Simulation summary

PtSeO3 [C2/m]; r2SCAN+rVV10; in-plane m_e*: 0.88 m_e; density of states effective mass for electrons: 1.8 m_e; effective conduction band density of states (300 K): 5.8e+19 cm^-3; energy of the next conduction band above the lowest one: 1.53 eV; effective mass of holes: 1.3 m_e; in-plane hole mass: 0.92 m_e
C14H18ClNO3 [P-1]; r2SCAN+SOC; spin splitting of the valence band: 0.00 meV; coefficient α of the SOC-induced valence-band spin splitting: 0.00 eV Å; spin-splitting energy ΔE (CB): 0.00 meV; k-linear conduction-band spin-splitting coefficient: 0.00 eV Å
rhombohedral chromium sesquiselenide; DFT-r2SCAN; d ln μ/d ln V of the magnetic moment μ: 0.46; inverse volume compressibility: 61.8 GPa
Fe4LuGe2 [P42/mnm]; DFT-r2SCAN; magnetization: 1.11 T; spin polarization P at the Fermi energy: -32 %
Sn2SeS [Pmn21]; DFT-HSE06; theoretical band-gap energy: 1.04 eV
Mn4HgCl8 [C2/m]; r2SCAN+U; net spin moment: 0.00 Bohr magnetons per atom
C10H4I2O3 [P-1]; r2SCAN+rVV10; atomic volume: 13.2 Å3/atom; vs experiment: volume = 13.62 Å³/atom (100 K, diffraction)
Ni2Y2O7 [Fd-3m]; r2SCAN+U; electron effective mass: 1.00 m_e
In3Te [Imm2]; r2SCAN+rVV10; average imaginary part of the interband relative permittivity (800–2500 nm): 27
Hf4PtGe [P4/mcc]; DFT-r2SCAN; Drude plasma frequency: 2.94 eV; Fermi velocity v_F (rms): 2.82 ×10⁵ m/s; ρ_0 × λ: 18.6 ×10⁻¹⁶ Ω m²; minimum plasma frequency: 2.09 eV; highest plasma frequency ω_p in any direction: 4.16 eV; ρλ product along the best axis: 11.0 ×10⁻¹⁶ Ω m²
PtCuAsO6 [C2/c]; r2SCAN+U; magnetization: 0.25 T; spin polarization P at the Fermi energy: -97 %
In2WO6 [P212121]; DFT-HSE06; theoretical direct band gap: 4.21 eV; theoretical band gap including spin-orbit coupling: 4.18 eV; theoretical minimum vertical band gap in the presence of SOC: 4.18 eV